{"formula": "Cs4 F11 Fe2 Rb3", "sg": "I4/mmm, no. 139", "case": "bands: r2scan", "xc": "constrained RPA (on r²SCAN's bands without spin)", "constrained-RPA on-site interaction U for the frontier d manifold [eV]": 8.0, "JH (cRPA, frontier d bands) [eV]": 0.63, "U/W (cRPA, frontier d bands)": 2.30}
{"formula": "PrAuBi2", "sg": "P4/nmm", "xc": "the Hubbard-I limit (on PBEsol, with multiplets scaled to measurement)", "Hubbard-I f-ion valence": 3, "energy to transfer an electron from the valence band to the f shell (Hubbard-I) [eV]": 2.2}